Simulation summary

Crystal, Symmetry, System, Theory, Remark, Result, experimental value
CdZnSeTe, P3m1, "neutral Zn vacancy, 36-atom cell, from the pure elements", PET-MAD-S 1.6 (machine-learned potential), -, energy of formation 2.77 eV, -
rhombohedral Sb3AsSe3, R3m, "neutral Sb-on-Se antisite defect (Sb_Se), 28-atom simulation cell", PBEsol, -, average outward displacement of the defect's nearest neighbors 0.094 Å; maximum change in position of a host atom 0.302 Å, -
tetragonal SiHfO4, P4/nbm, "(100) surface plane, thickness t = 10.1 Å", PBE, -, calculated VBM–CBM gap 4.14 eV, bulk SiHfO4 (amorphous): band gap = 6.0 eV
Al2CS, R3m, -, HSE06, -, calculated VBM–CBM gap 1.65 eV, -
In2Ga2ScAlN6, P1, -, B3LYP, doubtful: it includes the strain energy of another functional's geometry, energy relative to the composition-weighted average of InGaAlN3 and InGaScN3 in their P21 forms 13.22 meV/atom, -
PtPdSi2, Pmn21, -, PBE, -, DOS within ~0.2 eV of EF 0.225 states/eV per atom, -
monoclinic YNbO4, P2_1, "(100) surface plane, thickness t = 15.3 Å", HSE06+D3(BJ)-ATM, -, valence band maximum below the vacuum level 7.86 eV, -
rhombohedral YIn2AlO6, R3, -, r2SCAN, -, calculated max. energy gap near EF 3.222 eV; calculated energy separation between the highest filled and lowest empty states 3.222 eV, -
monoclinic GeSi2N4, Pm, "neutral Ge vacancy (V_Ge) (site 1 of 2), 28-atom simulation cell", PBE, -, average outward displacement of the defect's nearest neighbors 0.013 Å; maximum change in position of a host atom 0.214 Å, -
orthorhombic TiTaAl4, Amm2, -, LDA, -, lattice parameter a 3.936 Å; lattice parameter b 3.870 Å; c-axis lattice parameter 12.07 Å; density 6.082 g/cc; mean NN distance 2.686 Å; shortest interatomic distance d_min 2.675 Å, -
ε-Ag3Sn, -, -, LDA, -, ΔHf -0.04 eV atom⁻¹, formation enthalpy = -16.8 kJ/mol (298 K)
monoclinic HfSnO4, P2_1/m, "(010) surface plane, thickness t = 5.2 Å", PBEsol, -, valence band maximum below the vacuum level 6.01 eV, -
ordered Mg0.5Zn0.5Se, -, "(11-20) thin film, thickness ~10 Å, O replacing the outermost Se atoms", revPBE+D3(BJ), -, calculated VBM–CBM gap 1.88 eV, -
monoclinic YInO3, C2/m, -, PBE, -, cell volume per atom 14.5 Å³/atom, YInO3 (P63cm): volume = 13.86 Å³/atom (diffraction)
AlB5N6, P31m, "neutral N vacancy (site 3 of 3), 36-atom cell", PBE+D3(BJ), "doubtful: the moment doesn't fit the electron count, so bands are partly filled on this k-mesh", net μ_spin per cell 0.804 μB; maximum spin magnetic moment on a single atom 0.102 μB, -
trigonal ordered Cd0.5Hg0.5Se, P3m1, -, PET-OMat-S (machine-learned potential), -, cell volume per atom 30.4 Å³/atom, -